DFT results

NbSSe in P$\bar{3}$m1, No. 164, P$\bar{3}$m1 configuration, 15% heteroatomic pairs | DFT (r2SCAN) | calculated VBM–CBM gap: 0.00 eV
ScNbGa$_{2}$Sb$_{2}$ in Amm2, No. 38, under biaxial strain of +0.8% in the (001) plane | DFT (PBEsol) | atomic volume: 19.6 Å³ per atom
mercurous tellurite (Hg$_{2}$TeO$_{3}$) in Pma2, No. 28 | rVV10 | atomic volume: 20.4 Å³ per atom [observed: volume 19.69 Å³/atom (diffraction)]
Cu$_{3}$VSeS$_{3}$ in R3m, No. 160, +2.25% biaxial strain in (0001), no Poisson relaxation | DFT (PBEsol) | calculated lowest direct bandgap: 1.302 eV
PtPdGeSi in P21/m, -1% biaxial strain in the (100) plane | DFT (PBEsol) | electronic density of states near the Fermi level (within about 0.2 eV): 0.252 states/eV per atom | E$_{strain}$: 2.232 meV atom⁻¹ | direction-averaged in-plane stress σ$_{ip}$ (positive for tension): -2.305 GPa
B$_{3}$P$_{2}$As in I$\bar{4}$m2, No. 119 | GFN1-xTB (tight binding) | electron band mass: 0.43 mₑ
WRuCo$_{6}$ in P$\bar{6}$m2, No. 187 | DFT (PBE) | magnetization M: 0.52 Bohr magnetons per atom
TiP-type zirconium monoarsenide | DFT (LDA) | atomic volume: 19.6 Å³ per atom [observed: volume 20.16 Å³/atom (diffraction)]
La$_{3}$AlB in Pm$\bar{3}$m, No. 221, fixed La$_{3}$AlC cell | PW91 | electronic density of states near the Fermi level (within about 0.2 eV): 0.973 states/eV per atom
Zr2CN in P-3m1 | DFT (r2SCAN) | electronic density of states near the Fermi level (within about 0.4 eV): 0.220 states/eV per atom | ΔE relative to the P3m1 configuration: 19.19 meV atom⁻¹
Mg3GaP in Pm-3m | PET-MAD-S 1.6 (machine-learned potential) (remark: without LO-TO splitting) | highest optical phonon frequency at Γ: 485 cm-1
Ge$_{6}$S$_{3}$SeTe$_{2}$ in C2/m, No. 12 | DFT (r2SCAN) | D$_{calc}$: 5.238 g/cm^3 | mean nearest-neighbour (NN) spacing: 2.617 Å | unit-cell edge length a: 20.97 Å | b-axis lattice constant: 3.984 Å | lattice constant c: 6.866 Å | angle β between the conventional lattice vectors a and c: 106.8 degrees
Na$_{3}$AlP$_{2}$ in C2/c, No. 15, under biaxial strain of -1.5% in the (001) plane | DFT (r2SCAN) | unit-cell edge length a: 8.986 Å | b-axis lattice constant: 12.97 Å | lattice constant c: 6.053 Å | D$_{calc}$: 2.011 g/cm^3 | mean nearest-neighbour (NN) spacing: 2.610 Å | shortest Al–X distance (X in the first shell): 2.403 Å [observed: unstrained Na3AlP2 (orthorhombic, Ibam): density 1.94 g/cm³ (X-ray density)]
Al$_{3}$P$_{2}$Sb in P3m1, No. 156 | DFT (PBE) | elastic-constant Debye temperature T$_{D}$: 408.5 K
SiO2 in P6222, +0.5% biaxial strain in the (0001) plane | DFT (PBEsol) | atomic volume: 13.9 Å³ per atom [observed: unstrained SiO2 (P6222): volume 13.23 Å³/atom (diffraction)]
cubic zirconium oxide, under 7.5 GPa | DFT (PBE) | static ε$_{r}$: 38.6 [observed: ZrO2 (cubic, Fm-3m) at ambient pressure: static permittivity 27.2]